Calculated properties

Crystal & Space group & System & expt. & Functional & Calculated band gap [eV] \\
\hline
InGaO3 & Pcca, no. 54 & with the lattice vectors of BiGaO3 & unstrained InGaO3 (β-Ga2O3 type, C2/m): band gap 3.3 eV (approximate) & N12-SX & 2.56 \\
HgPtCl6 & C2/m, no. 12 & uniaxial strain ε = -1.5% along [001] & - & TASK & 1.78 \\
RuNi3Si8 & Pm-3m, no. 221 & - & - & TPSS & 0.00 \\
Ga4Te3Se & Pm, no. 6 & - & - & HSE06+D3(BJ) & 0.78 \\
D019 MoCo3 & - & - & - & HISS & 0.00 \\
hexagonal GaTe & - & - & GaTe (P63/mmc): smallest direct gap 1.45 eV (film, optical transmission) & LDA & 0.17 \\
Ni3RhZr8 & P422, no. 89 & - & - & r2SCAN & 0.00 \\
Ti2Zr4B3C & C2 & on the lattice of Hf2Zr4B3C & - & TM & 0.00 \\
Fe4CoGa & P4/mmm, no. 123 & - & - & r2SCAN & 0.00 \\
CdAlSiN3 & P2_1, no. 4 & - & - & HSE06 & 3.28 \\
BaNiGa2 & R-3m & on the lattice of BaIrGa2 & - & revTPSS & 0.00 \\
Ta3Au & P4/mmm, no. 123 & - & Ta3Au (A15, Pm-3n): band gap 0 eV (a metal, no gap) & r2SCAN & 0.00 \\
V3Au2 & I4/mmm, no. 139 & - & - & rev-vdW-DF2 & 0.00 \\
K3AuSe2 & R-3c & - & - & DSH & 4.22 \\
Sc2InAlN4 & R-3m, no. 166 & - & - & PBEsol & 1.33 \\
AlInV2O8 & C2/m, no. 12 & - & - & PBEsol & 3.07 \\
TaWSi2 & Amm2 & - & - & HSE03 & 0.00 \\
ScNbO4 & I4_1/amd, no. 141 & - & ScNbO4 (monoclinic wolframite-type, P2/c): band gap 4.8 eV (powder, UV-vis diffuse reflectance) & r²SCAN0 & 6.28 \\
TaRh & P2_1/m, no. 11 & - & TaRh (phase not stated): band gap 0 eV (a metal, no gap) & M06-SX & 0.00 \\
Al4GeHfO10 & Amm2, no. 38 & - & - & r²SCAN+D3(BJ) & 4.77 \\
B7AlN4P4 & P3m1 & - & - & r²SCAN-L & 0.00 \\
Na2ZnGeSeS3 & Cm, no. 8 & - & - & B1WC & 2.19 \\
Hf3C2F & P-3m1 & - & - & HSE06 & 0.00 \\
W3V & Cmcm & - & - & AM05 & 0.00 \\